Computed values

[PET-MAD-S 1.6+D3(BJ) (machine-learned potential)] B2NP [Pmc21] (remark: without LO-TO splitting): ω_max(Γ) = 952 1/cm
[MACE-MPA-0 (machine-learned potential)] orthorhombic PtPd₂MnO₆ [No. 65], ε_biax = +1.5% in the (001) plane (remark: without LO-TO splitting): ω_max(Γ) = 603 1/cm
[DFT (PBEsol)] tetragonal Zn₂RuCa [No. 123] (remark: without LO-TO splitting): ω_max(Γ) = 234 1/cm
[DFT (PBEsol)] rhombohedral AgIr₃Sr₂ [No. 166] (remark: without LO-TO splitting): ω_max(Γ) = 208 1/cm
[HSE06 hybrid DFT] monoclinic NbTa₂CN₂ [No. 6] (remark: without LO-TO splitting): ω_max(Γ) = 751 1/cm
[MACE-MPA-0 (machine-learned potential)] hexagonal-diamond Ge [P63/mmc], -2% uniaxial strain along [1-100] (remark: without LO-TO splitting): ω_max(Γ) = 278 1/cm [measured: unstrained Ge (4-layer polytype, P63/mmc): highest zone-centre phonon 299 cm⁻¹ (powder, Raman)]
[N12] MgLaPt2P2 [P-3m1] (remark: without LO-TO splitting): ω_max(Γ) = 318 1/cm
[PET-OMAD-S (machine-learned potential)] YRuGa [P-6m2] (remark: without LO-TO splitting): ω_max(Γ) = 236 1/cm
[DFT (PBEsol)] monoclinic SnCdLi₂SeSTe₂ [No. 8] (remark: without LO-TO splitting): ω_max(Γ) = 393 1/cm
[HSE12] orthorhombic GaNb [No. 63] (remark: without LO-TO splitting): ω_max(Γ) = 308 1/cm
[DFT (PBEsol)] orthorhombic lithium tetraselenophosphate [No. 31], pressure: 6 GPa (remark: without LO-TO splitting): ω_max(Γ) = 498 1/cm
[DFT (PBEsol)] orthorhombic ordered Mg₀.₇₅Hg₀.₂₅O [No. 25] (remark: without LO-TO splitting): ω_max(Γ) = 600 1/cm
[r2SCAN meta-GGA] tetragonal Sc₄YLa₃Sb₄ [No. 107] (remark: without LO-TO splitting): ω_max(Γ) = 238 1/cm
[DFT (PBEsol)] rhombohedral Cu₃AsSe₃S [No. 160], pressure: 4 GPa (remark: without LO-TO splitting): ω_max(Γ) = 337 1/cm
[AM05] tetragonal Ni₂TaSi₂ [No. 139] (remark: without LO-TO splitting): ω_max(Γ) = 568 1/cm
[rVV10] trigonal ordered W₀.₇₅Mo₀.₂₅S₁.₂₅Se₀.₇₅ [No. 156] (remark: without LO-TO splitting): ω_max(Γ) = 436 1/cm